Calculated properties

We ran r²SCAN on Al₃IrV₁₂ in #47 and found that its V 3d PDOS per atom integrated over occupied states is 4.0, its band center ε_3d − EF of occupied V states is -1.49 eV, its Ir 5d PDOS per atom integrated over occupied states is 7.8, its band center ε_5d − EF of occupied Ir states is -4.02 eV, its Al 3p PDOS per atom integrated over occupied states is 2.6 and its band center ε_3p − EF of occupied Al states is -2.65 eV.
We ran r²SCAN on Zr₅O₂ in #15 and found that its lightness (L*) is 76, its CIE 1976 a* coordinate is -1, its b* value is 1 and its colour coordinate C* (CIELAB) is 2.
When Na₃PuO₆H₂ in #43 is calculated with r²SCAN, the O–H nearest-neighbor distance is 0.97 Å, the Pu–O nearest-neighbor distance is 1.89 Å and the Na–O nearest-neighbor distance is 2.27 Å.
We ran r²SCAN+rVV10 shifted to the HSE06 gap on PaIn₂Br₆ in #14 and found that its refractive index n (λ → ∞) is 1.97, its electronic dielectric constant is 3.88, its optical constant n at 589 nm is 2.02, its optical anisotropy Δn in the long-wavelength limit is 0.005, its birefringence at 589 nm is 0.006 and its Abbe number Vd is 26.
We ran r²SCAN on InCuPtNi in #216 and found that its mean atomic volume is 14.4 Å^3/atom.
We ran r²SCAN on AlAgLi₄ in #71 and found that its E_f is -0.16 eV/atom.
We ran r²SCAN on Ca2Pd9Bi in P4/mmm and found that its Pd–Bi nearest-neighbor distance is 2.86 Å, its nearest-neighbour spacing d(Pd–Pd) is 2.86 Å and its Ca–Pd nearest-neighbor distance is 2.88 Å.
We ran HSE on NbSrO₂N in #108 and found that its calculated band gap is 2.74 eV. Measurements on NbSrO2N (alloy, I4/mcm) find a band gap of 1.9 eV (optical absorption edge).
We ran r²SCAN+U on HfV2F8 in C2/m and found that its mean atomic spin moment of vanadium including its induced spin density is 3 μB.
We ran r²SCAN on HfZn5 in Cmmm and found that its C44 is 54.8 GPa, its C55 is 55.0 GPa and its C66 is 75.5 GPa.
When BaCmF₅ in #15 is calculated with r²SCAN, the maximum spin moment within an atomic sphere is 6.45 μB.
We ran r²SCAN on NiSi3 in P21/m and found that its crystal density is 4.24 g cm⁻³.
We ran r²SCAN on TaAgS₃ in #62 and found that its conduction-band effective mass is 1.60 m_e.
We ran r²SCAN on YbTlFr₂F₆ in #225 and found that its fully spin-polarised energy range at the top of the valence band is 0.33 eV and its CBM offset between the two spin channels is 3.87 eV.
When Sr2ZnSnS5 in Cmc21 is calculated with r²SCAN with spin–orbit coupling, the energy separation of the spin-split valence bands is 0.00 meV and the spin splitting of the conduction band is 0.00 meV.
When Li2TlIO6 in R3 is calculated with r²SCAN, the in-plane (ab) hole effective mass is 3.0 m_e and the mh* (∥ c) is 2.4 m_e.